Calculated properties

| Crystal | Space group | System | experimental value | Method | Remark | Result |
|---|---|---|---|---|---|---|
| WTiSiGe3 | Amm2 | - | - | r2SCAN meta-GGA | - | density 8.838 g cm⁻³; nearest-neighbor distance averaged over all atoms 2.684 angstrom; lattice parameter a 4.656 angstrom; unit cell dimension b 4.687 angstrom; lattice constant c 8.226 angstrom; avg. NN distance at the Ti site (10 neighbors) 2.709 angstrom |
| YSc2Al3N6 | P3m1 | - | - | PET-OMAD-S (machine-learned potential) | - | formation energy per atom -1.56 eV per atom |
| Cs3Fr2HBr4 | No. 8 | - | - | r2SCAN+D4 | - | m_e* 0.60 m_0 |
| ordered Ge0.625Si0.375 | No. 160 | - | - | MS0 | - | atomic volume 21.5 Å3/atom |
| Cu2Ti2Si2AsP | No. 99 | - | - | DFT (PBEsol) | - | electrical resistivity at 300 K 28.8 μΩ-cm |
| SnFeLa3 | No. 99 | - | - | DFT (PBEsol) | without LO-TO splitting | highest phonon wavenumber at q = 0 (without LO–TO splitting) 134 cm^-1 |
| ordered Cs0.5Li0.5I | No. 129 | - | - | optB86b-vdW | - | calculated electronic band gap 3.64 eV |
| AgBC4P3N | No. 160 | - | - | PET-OMAD-S (machine-learned potential) | - | Debye temperature derived from elastic moduli 193.2 K |
| SrAg2Ge2 | I4/mmm | on the lattice of SrNi2Ge2 | - | AM05 | - | mean density of states in a window of roughly ±0.2 eV centred on E_F 0.248 states/eV per atom |
| MoCuAl2 | P4/mmm | - | - | r2SCAN meta-GGA | - | intraband plasma energy for polarisation parallel to the c axis 5.325 eV; ρ_0λ averaged over transport directions 13.81 10⁻¹⁶ Ω m²; basal-plane resistivity scaling figure of merit (ρ_0λ) 14.24 10⁻¹⁶ Ω m²; ρ_0 × λ (∥ c) 13.02 10⁻¹⁶ Ω m² |
| Cu2AgIr | No. 123 | at 10 GPa | - | r2SCAN meta-GGA | - | lowest Γ-point phonon frequency excluding acoustic modes (imaginary reported as negative) 100.1 cm^-1 |
| InB3N4 | No. 8 | (001) plane strained biaxially by +0.5% | - | SevenNet-l3i5 (machine-learned potential) | - | E(ε) − E(0) 0.543 meV atom⁻¹; ⟨σ_∥⟩ (tension positive) 1.934 GPa |
| Ga2Mg6N | No. 225 | - | - | r2SCAN meta-GGA | - | atomic volume 17.5 Å3/atom |
| AgMgSr2 | No. 99 | - | - | PET-OMAD-S (machine-learned potential) | - | C44 12.81 GPa; Poisson's ratio ν_H in the Hill approximation 0.250; v_L (polycrystal) 3.201 km/s; transverse wave speed c_T in a polycrystalline solid 1.847 km/s; Debye temperature derived from elastic moduli 191.7 K |
| L12 Pt3Mn | - | (110) plane strained biaxially by -1.6% | unstrained Pt3Mn (Pm-3m): volume = 14.80 Å³/atom (diffraction) | PET-OMat-S (machine-learned potential) | - | atomic volume 14.8 Å3/atom |
| L10 PtZn | - | - | - | MACE-MPA-0 (machine-learned potential) | - | lowest Γ-point phonon frequency excluding acoustic modes (imaginary reported as negative) 136.3 cm^-1 |
| LuKSe2 | No. 164 | (10-10) plane strained biaxially by +2% | - | r2SCAN+D3(BJ)-ATM+SOC | - | E(ε) − E(0) 6.023 meV atom⁻¹; ⟨σ_∥⟩ (tension positive) 1.687 GPa |
| SnTiBa2O6 | No. 225 | - | - | MACE-MPA-0 (machine-learned potential) | - | lowest Γ-point phonon frequency excluding acoustic modes (imaginary reported as negative) 122.8 cm^-1 |
| Ga4PAs2Sb | No. 82 | uniaxial [110] strain of -1% | - | r2SCAN meta-GGA | without LO-TO splitting | highest phonon wavenumber at q = 0 (without LO–TO splitting) 341 cm^-1 |
| Ga4BP4Sb | No. 160 | at 6 GPa | - | r2SCAN meta-GGA | - | mean density of states in a window of roughly ±0.2 eV centred on E_F 0.108 states/eV per atom |
| PdSnIn2 | Cmmm | - | - | DFT-LDA | doubtful: it relaxed to a cell whose proportions differ from the given one's by over 8% | mean density of states in a window of roughly ±0.2 eV centred on E_F 0.514 states/eV per atom; mean Fermi speed 8.042 10⁵ m/s |
| MoLaN3 | No. 26 | - | - | r2SCAN meta-GGA | - | hole effective mass m_h* harmonically averaged over directions 1.143 m_0; highest Gamma-point phonon wavenumber of the calculated cell 930.3 cm^-1 |
| SnRhBaGe2 | No. 107 | constrained to the BaNiSnGe2 lattice | - | WC | - | mean density of states in a window of roughly ±0.2 eV centred on E_F 0.351 states/eV per atom |
| Sn2Mg2P3As | No. 5 | (001) plane strained biaxially by +2.25% | - | DFT (PBEsol) | - | atomic volume 26.0 Å3/atom |
| GaInCu2S4 | No. 82 | uniaxial [110] strain of +0.75% | - | PET-OMAD-S (machine-learned potential) | without LO-TO splitting | highest phonon wavenumber at q = 0 (without LO–TO splitting) 333 cm^-1 |
| Pt3Co | No. 139 | - | Co0.25Pt0.75 (Pm-3m): saturation moment per atom = 0.61 μB | r2SCAN+SOC | - | magnetic moment per atom 0.71 μB per atom |
| MgCa2O3 | No. 71 | - | - | DFT (PBEsol) | - | calculated electronic band gap 4.10 eV |
| IrWTa2 | No. 225 | - | - | SevenNet-l3i5 (machine-learned potential) | - | atomic volume 16.6 Å3/atom |
| In2Ga2BAs5 | I-4m2 | +4.5% uniaxial strain along [110], other dimensions held | - | DFT (PBEsol) | without LO-TO splitting | highest phonon wavenumber at q = 0 (without LO–TO splitting) 489 cm^-1 |
| D019 Fe3Sn | P63/mmc | +1% uniaxial strain along [1-100] | - | PET-OMat-S (machine-learned potential) | - | E(ε) − E(0) 0.669 meV atom⁻¹; axial stress under uniaxial loading (tensile positive) 1.594 GPa |
| SnCo2Ge2 | No. 164 | - | - | DFT-LDA | - | mean density of states in a window of roughly ±0.2 eV centred on E_F 0.547 states/eV per atom |
| MgPb3Se2Te2 | No. 160 | - | - | r2SCAN meta-GGA | - | hole effective mass m_h* harmonically averaged over directions 0.183 m_0 |